DFT results

formula & space group & method & result & experiment \\
\hline
LaMnS$_3$ & Pnma, #62 & HSE06 hybrid DFT & high-frequency dielectric constant ε$_∞$ 12.5; refractive index (RI) 3.54; n$_{max}$ − n$_{min}$ 0.269; optical reflectivity at photon energies below E$_g$ 0.313; clamped-ion polarisability 19.2 Å³ per formula unit & - \\
TeO2 & Fdd2 & r2SCAN meta-GGA & high-frequency dielectric constant ε$_∞$ 4.40; ionic permittivity 12.9; refractive index (RI) 2.10; n$_{max}$ − n$_{min}$ 0.440; optical reflectivity at photon energies below E$_g$ 0.125; clamped-ion polarisability 6.08 Å³ per formula unit & TeO2 (P41212): refractive index = 2.35; TeO2 (alpha, tetragonal paratellurite, P41212): electronic permittivity = 5.38 (single crystal, along c, 300 K, FT-IR reflectance); TeO2 (tellurite, Pbca): size of the birefringence = 0.35 (single crystal, at 671 nm) \\